Computed values

ilmenite TiFeO3 (R-3) by SevenNet-l3i5 (machine-learned potential) => volume per atom 10.9 Å3/atom [lab value: volume 10.53 Å³/atom (diffraction)]